Compound, Symmetry, System, experimental value, Theory, Theoretical E_g [eV]
hexagonal LiO, P63/mmc, +3% biaxial strain in the (11-20) plane, "unstrained LiO (P63/mmc): optical gap = 3.0 eV (powder, 295 K, UV/Vis diffuse reflectance)", HSE06@PBE, 4.22
tetragonal SrC₂, "I4/mmm, no. 139", -, -, PBEsol, 1.39
Na₂HgO₂, "I4/mmm, no. 139", (001)-plane biaxial strain: -1.5%, -, PBE, 1.77
NaInSe2, R-3m, -3.6% biaxial strain in the (0001) plane, -, PBEsol, 0.82
graphite (C), "P6₃/mmc, no. 194", "ε_biax = +1% in the (0001) plane, all other strains zero", "unstrained C (graphite, P63/mmc): band gap = 0.0 eV (0 K)", HSE03, 0.00
KLiBr₂, "P4/mmm, no. 123", -, -, PBE+D3, 4.07
PtCu₃, "Pm3̄m, no. 221", at 3 GPa, "PtCu3 (ordered L1_2, Pm-3m) at ambient pressure: band gap = 0 eV (metallic, no gap)", r2SCAN+rVV10, 0.00
BaAgTeF, "P4/nmm, no. 129", -, -, WC, 1.56
LiGaAl, "P6₃/mmc, no. 194", -, -, PBEsol, 0.00
rock-salt BaSe, -, at 2 GPa, BaSe (Fm-3m) at ambient pressure: band gap = 3.7 eV, B3PW91, 3.13
KLiF₂, "P4/mmm, no. 123", -, -, HSE06@PBE, 7.82
InGaN₂, "P4̄m2, no. 115", -, "In0.5Ga0.5N (alloy, wurtzite, P63mc): band gap = 1.75 eV (film, 295 K, optical absorption)", MS2, 0.27